DFT results

| formula | space group | case | experimental value | theory | result |
|---|---|---|---|---|---|
| WIr(101) surface | P4/mmm | - | - | r²SCAN | H2O adsorption energy ΔE_ads in the molecular state from r2SCAN -0.72 eV |
| Sc2Ti6WN9 | R3m | - | - | r²SCAN | mean atomic volume 9.9 A^3/atom |
| NaBiS2 | R-3m | - | - | r²SCAN | mean atomic volume 24.0 A^3/atom |
| NiPt2 | P-3m1 | ISPIN = 1 | - | r2SCAN+rVV10 | enthalpy of formation -0.02 eV per atom |
| monoclinic Ga2S3 | - | - | volume = 21.34 Å³/atom (294 K, diffraction) | r²SCAN | mean atomic volume 21.8 A^3/atom |
| SrCaYTaO6 | P-1 | (1-12) surface | - | r²SCAN | surface formation energy 1.23 J/m^2 |
| La3SnC | Pm-3m | - | - | r²SCAN | incompressibility 66 GPa |
| TiV5W3Ag(001) surface | P4/nmm | - | - | r²SCAN | surface formation energy 1.15 J/m^2 |
| Cs2LiAlAsP | Cmce | - | - | r2SCAN+rVV10 | incompressibility 25 GPa |
| Cs2LiGe3As | P2_13 | - | - | HSE06 | enthalpy of formation -0.33 eV per atom |
| Ta8C5(10-11) surface | P6_3mc | - | - | r²SCAN | surface formation energy 2.76 J/m^2 |
| Dy3CdO2(BH4)2Br4F | P3 | - | - | r2SCAN+rVV10 | mean atomic volume 14.5 A^3/atom |
| ordered Cd0.5Zn1.5I3 | P2_1/m | - | - | r2SCAN+rVV10 | mass density 4.97 g/cc; cohesive energy 2.07 eV per atom |
| Tl3Sb3O11 | R-3 | - | - | r²SCAN | shear modulus G 49 GPa; modulus of elasticity in tension 131 GPa |
| ScCuSb(10-10) surface | P6_3mc | - | - | GGA-PBEsol | surface formation energy 1.21 J/m^2 |
| Ga3Si4S3(0001) surface | P-3m1 | - | - | r2SCAN+rVV10 | surface formation energy 0.13 J/m^2 |
| LiAg2GaF6 | P21/c | - | - | r²SCAN | total magnetic moment per atom 0.00 μB per atom |
| Sn6SiO8 | F-43m | - | - | HSE06 | total magnetic moment per atom 0.00 μB per atom |
| SrRuH8 | I4_1/acd | - | - | HSE06 | theoretical minimum direct energy gap 4.51 eV; theoretical E_g (with SOC) 4.42 eV |
| NaHoGe2Te4 | Pm | - | - | r2SCAN+rVV10 | mass density 5.94 g/cc; decomposition energy (negative if stable) 35 meV/atom |
| Ni2SbTe | P-3m1 | - | - | r²SCAN | mass density 8.03 g/cc; decomposition energy (negative if stable) 85 meV/atom; cohesive energy 3.68 eV per atom; density of states at the Fermi level 0.56 per eV per atom |
| NaLiMg3Zn3Be4Sc2Se14 | Pm | - | - | HSEsol | mean atomic volume 20.5 A^3/atom |
| Na13Nb4O17 | P-1 | - | - | HSE06 | theoretical E_gap 2.98 eV |
| Mg3W2O8(O2) | C2/c | - | - | r2SCAN+U | enthalpy of formation -2.37 eV per atom |
| Fe5Ge2B | I4/mcm | - | - | r²SCAN | mean atomic volume 11.3 A^3/atom |
| Heusler Fe2TiSn | Fm-3m | - | - | r2SCAN+rVV10 | incompressibility 136 GPa |
| NaSr3AlSb2Se2 | P2/m | - | - | r²SCAN | enthalpy of formation -1.43 eV per atom |
| anti-CdCl2-type Cs2O | - | - | band gap = 2.0 eV | HSE06 | theoretical E_gap 2.27 eV |
| La2LuZr4S10 | C2/m | - | - | r²SCAN | mass density 5.18 g/cc; decomposition energy (negative if stable) 26 meV/atom; cohesive energy 5.91 eV per atom; density of states at the Fermi level 0.19 per eV per atom |
| BaLa2SnOSe | P4/nmm | - | - | r2SCAN+rVV10 | incompressibility 57 GPa |
| ZrZn | Pm-3m | - | - | r²SCAN | shear modulus G 53 GPa; modulus of elasticity in tension 137 GPa |
| Ge5O(AsO4)6 | R-3 | - | - | HSE06 | theoretical E_gap 4.78 eV |